Simulation summary

Calculations on Al4N3P (space group Cm) with DFT (PBEsol) yield an E_form of -1.01 eV/atom.

Calculations on RbH2I (space group Pmmn) with rVV10 yield a hole effective mass (harmonic mean over directions) of 1.674 mₑ.

With DFT (PBEsol), we obtain for W2TiSiC4 (space group P3m1) a bulk modulus K of 219 GPa.

Calculations on Ag2GeTe3 (space group Imm2) with DFT (PBEsol) yield a ΘD (elastic) of 160.8 K.

With r2SCAN meta-GGA, we obtain for monoclinic sodium azide a static dielectric constant of 4.6. Measurements on NaN3 (R-3m) find a static permittivity of 6.4.

Calculations on pyrite-type lead dioxide with LAK yield an atomic volume of 13.4 Å³/atom. Experimentally, PbO2 (P42/mnm) has a volume of 13.88 Å³/atom (diffraction).

Calculations on Ga2PSb (space group Pmn21) with PET-OMAD-S (machine-learned potential) yield an E_form of -0.21 eV/atom.

Calculations on B7NSb6 (space group I-4m2) with DFT-LDA (remark: doubtful: it includes the strain energy of another functional's geometry) yield an E_form of 0.55 eV/atom.

With DFT (PBEsol), we obtain for MgSn3S2Se2 (space group R-3m) an atomic volume of 23.6 Å³/atom.

With DFT (PBEsol), we obtain for Be4Te3O (space group P-43m) (remark: without LO-TO splitting) an ω_max(Γ) of 553 cm-1.

With r2SCAN+D3(BJ), we obtain for Pd3TeS3Se2 (space group Cm) (same cell size and shape as Pt3TeS3Se2) (remark: without LO-TO splitting) an ω_max(Γ) of 283 cm-1.

Calculations on ScBrI2 (space group C2/m) (external pressure of 3 GPa) with HSE06+D3 yield a lattice parameter a of 12.29 angstrom, a lattice constant b of 5.636 angstrom, a c-axis lattice parameter of 7.741 angstrom, a crystallographic density Dx of 4.996 g cm⁻³, an average nearest-neighbor distance ⟨dNN⟩ of 2.723 angstrom and a shortest Sc nearest-neighbour distance of 2.621 angstrom.

With MS2, we obtain for WNi3 (space group Pm-3n) (remark: doubtful: it includes the strain energy of another functional's geometry) an E_form of -0.02 eV/atom.

With DFT-LDA, we obtain for Ti3S3Se2Te (space group R3) a calculated bandgap of 0.00 eV.

Calculations on SnSi9 (space group I-4) with PET-OMAD-S (machine-learned potential) (remark: without LO-TO splitting) yield an ω_max(Γ) of 492 cm-1.

With HSE06 hybrid DFT, we obtain for NaMgBN2 (space group I-4m2) (-0.75% uniaxial strain along [001]) a calculated bandgap of 3.02 eV.

Calculations on TaRhIr2 (space group P4/mmm) with DFT (PBEsol) yield an elastic modulus C13 of 241.9 GPa, an elastic modulus C33 of 534.0 GPa, an elastic modulus C44 of 254.8 GPa, a ν (Hill average) of 0.245, an isotropic aggregate VP of 5.669 km s⁻¹ and a transverse acoustic velocity vT in polycrystalline form of 3.295 km s⁻¹.

Calculations on Bi2Sb4O8S (space group P-1) with r2SCAN meta-GGA yield an average ε∞ of 5.851 and an isotropically averaged refractive index n(λ → ∞) of 2.419.

With PET-OMAD-S (machine-learned potential), we obtain for wurtzite silicon carbide (biaxially strained by +0.75% in the (11-20) plane) an atomic volume of 10.5 Å³/atom. When unstrained SiC (P63mc) is measured, the volume is 10.34 Å³/atom (diffraction).

Calculations on CsRbH2S2 (space group Pm) (+1.5% biaxial strain in the (100) plane, other dimensions held) with DFT (PBEsol) yield a strain energy of 1.104 meV per atom and a mean biaxial stress (tension positive) of 0.414 GPa.

Calculations on MgSiAsP (space group I212121) with HSE06 hybrid DFT yield a calculated bandgap of 1.91 eV.

With r2SCAN+D3(BJ)-ATM, we obtain for RbBa2O6At (space group R-3) a lowest optical phonon frequency at Γ (imaginary shown as negative) of 64.62 cm-1, an average ε∞ of 3.514, an isotropically averaged refractive index n(λ → ∞) of 1.874 and a refractive index difference ne − no of -0.004.

With r2SCAN meta-GGA, we obtain for Ca2SeS2 (space group C2/m) an E_form of -1.76 eV/atom.

With DFT (PBEsol), we obtain for Pt2SSe (space group P-4m2) (uniaxially strained by -1% along [110]) an atomic volume of 19.7 Å³/atom.